Computed values

Crystal  Space group  Case  Method  Remark  Calculated minimum direct band gap [eV]  expt.
(100) t-ZrO2 surface  -  10.7 Å slab  LDA  -  3.368  ZrO2 (tetragonal, P42/nmc): smallest direct gap 5.87 eV (film, nanostructure, 5 nm layers in Al2O3 nanolaminate, Al2O3 absorption subtracted, optical transmission and reflection)
WTiO4  Imm2  (100) surface, 6.0 Å film  r2SCAN  doubtful: the gap is so narrow that the bands may be crossed or inverted  0.093  -
(110) AlAs surface  -  16.2 Å slab  HSE06  -  2.315  bulk AlAs (zincblende, F-43m): smallest direct gap 2.95 eV (300 K)
MgGeN2  R3m  (11-20) surface, 4.8 Å film  PBEsol  -  0.778  MgGeN2 (Pna21): band gap 4.28 eV (film, optical transmittance)
ZnGeN2  P21/c  (010) surface, 15.9 Å film  HSE06@PBE  -  2.854  bulk ZnGeN2 (Pna21): band gap 3.3 eV (approximate value)
Cu2SnS3  Cc  (010) surface, 17.1 Å film  HSE03  -  0.652  -
3C-SiC  -  -  PBEsol+D3  -  4.465  smallest direct gap 5.8 eV (3C, X5v-X1c critical point transition, assigned with band calculation, reflectivity)
(11-20) trigonal In3NP2 surface  #156  3.9 Å slab  HSE06  -  2.583  -